Simulation summary

We ran PET-OMat-S (machine-learned potential) on NbWMo2Si8 (niobium tungsten molybdenum silicide) (P4/mmm) and found that its shear modulus (Hill average) is 149.9 GPa, its Young's modulus (Hill average) is 358.1 GPa, its elastic constant C11 is 335.1 GPa, its elastic constant C12 is 134.0 GPa, its elastic constant C13 is 97.38 GPa and its elastic constant C33 is 430.6 GPa.
When Ba2LaTaO6 (barium lanthanum tantalum oxide) (R-3) is calculated with DFT-HSE06, the volume is 16.1 Å³/atom.
We ran DFT-r2SCAN on MgCaO2 (magnesium calcium oxide) (R-3m) (remark: without LO-TO splitting) and found that its top optical phonon is 529 cm-1.
We ran r²SCAN+D3(BJ) on ordered Ba0.5Sr0.5Zn2O3 (C2/m) (remark: doubtful) and found that its hole mass (harmonic mean over directions) is 1.000 m_e.
We ran DFT-HSE06 on PbO2 (lead dioxide) (C2/m) (pressurized to 3 GPa) and found that its theoretical smallest direct gap is 1.025 eV.
We ran LDA (VWN) on RuCuTi2 intermetallic (Fm-3m) and found that its density of states within about 0.2 eV of the Fermi level is 0.826 states/eV per atom and its mean Fermi velocity is 3.079 10⁵ m/s.
We ran DFT-PBEsol on ordered Hg0.2Zn0.8S0.2Te0.8 (I-4) (remark: doubtful) and found that its static permittivity is 13.3.
When CaCu2Zn2 intermetallic (I4/mmm) is calculated with AM05, the density of states within about 0.2 eV of the Fermi level is 0.442 states/eV per atom.
When orthorhombic zirconium molybdate is calculated with PET-OMAD-S (machine-learned potential), the volume is 18.0 Å³/atom. Measurements on ZrMo2O8 (Pmn21) find a volume of 17.87 Å³/atom (diffraction).
We ran DFT-r2SCAN on Zn2K2STe2 (C2/m) and found that its theoretical band gap is 1.92 eV.
When ordered SrBr0.75Cl1.25 (Pm) (sheared by +1.8% between the [100] and [010] axes) is calculated with DFT-r2SCAN, the energy relative to the unstrained cell is 0.315 meV/atom and the shear stress is 0.174 GPa.
We ran MS-B86bl on IrCu intermetallic (I4_1/amd) and found that its density of states within about 0.2 eV of the Fermi level is 0.897 states/eV per atom and its mean Fermi velocity is 3.111 10⁵ m/s.
We ran r²SCAN+SOC on HfIn2Zn intermetallic (I-4m2) and found that its energy of formation is -0.09 eV/atom.
We ran DFT-PBEsol on CaV2PdO8 (calcium vanadium palladium oxide) (P-3) and found that its energy of formation is -2.00 eV/atom.
When KTlPdClBr3 (Pm) is calculated with MACE-MPA-0 (machine-learned potential), the transverse speed of sound in a polycrystal is 1.092 km/s and the elastic Debye temperature is 109.1 K.
When SnHgAg2S3Se (Cm) is calculated with DFT-r2SCAN, the energy of formation is -0.32 eV/atom.
We ran PET-MAD-S 1.6 (machine-learned potential) on Sn7S2SeTe4 (R3m) and found that its bulk modulus is 28 GPa.
When Ti6PdSb (titanium palladium antimonide) (Pm-3) is calculated with MACE-MPA-0 (machine-learned potential), the shear modulus (Hill average) is 53.65 GPa, the Young's modulus (Hill average) is 143.7 GPa, the elastic constant C11 is 227.9 GPa, the elastic constant C12 is 108.7 GPa, the elastic constant C44 is 50.02 GPa and the Poisson's ratio (Hill average) is 0.339.
When 3C-SiC (F-43m) (+1.5% biaxial strain in the (110) plane, other dimensions held) is calculated with rSCAN, the theoretical band gap is 1.64 eV. When unstrained SiC (3C, F-43m) is measured, the band gap is 2.3 eV (indirect).
When Nb3MoS8 (niobium molybdenum sulfide) (R3m) ((0001)-plane biaxial strain: +3%, cell clamped out of plane) is calculated with GFN1-xTB (tight binding) (remark: doubtful: it relaxed to a cell whose proportions differ from the given one's by over 8%), the density of states within about 0.4 eV of the Fermi level is 0.825 states/eV per atom, the energy relative to the unstrained cell is 14.64 meV/atom and the mean in-plane stress, positive in tension is 4.433 GPa.
We ran DFT-PBEsol on ScAuGe (scandium gold germanide) (P6_3mc) (uniaxially strained by -0.5% along [11-20]) and found that its volume is 18.2 Å³/atom. In experiments on unstrained ScAuGe (P63mc), the volume is 18.34 Å³/atom (diffraction).
When ordered Zn0.25Hg0.75S (P-43m) is calculated with LAK, the theoretical band gap is 0.68 eV.
When PdCoIn2 intermetallic (Fm-3m) is calculated with DFT-HSE06, the theoretical band gap is 0.00 eV.
When HfZrTiN2 (hafnium zirconium titanium nitride) (R3m) is calculated with DFT-PBEsol, the lowest optical phonon at the zone centre (negative if imaginary) is 107.1 cm⁻¹, the resistivity from phonons at 300 K (in the basal plane) is 64.33 μΩ cm, the resistivity from phonons at 300 K (along c) is 34.98 μΩ cm, the electron-phonon coupling constant λ is 0.411 and the electrons' mean free path at 300 K is 4.379 nm.